First-principles data

r²SCAN+rVV10 predicts that hexagonal SnTe2Zn (space group P63mc) has a volume per atom of 33.2 Å³/atom.
LDA predicts that tetragonal Co2PtTi (space group P4/mmm) (remark: doubtful) has a volume per atom of 12.0 Å³/atom.
HSE06 predicts that MgZnSn2Sb4 (space group I-4) (1 + 1 superlattice) has a volume per atom of 33.2 Å³/atom.
r2SCAN predicts that tetragonal ordered ZnSn0.5Ge0.5As2 (space group I-4) (superlattice, 1/1 stacking) (remark: doubtful: a label or description may not fit the structure that was computed) has a volume per atom of 23.9 Å³/atom.
r2SCAN gives wurtzite GeC (space group P63mc) a volume per atom of 11.9 Å³/atom.
As measured, RuSb (Pnma) has a volume of 18.15 Å³/atom (diffraction). PBEsol gives orthorhombic RuSb (space group Pnma) a volume per atom of 18.2 Å³/atom.
rigid-ion Morse (force field) gives Ca2ZrSiO6 (space group P4/mmm) (1 + 1 superlattice) a volume per atom of 12.0 Å³/atom.
r2SCAN predicts that tetragonal AuCuGa2La (space group I-4m2) has a volume per atom of 19.7 Å³/atom.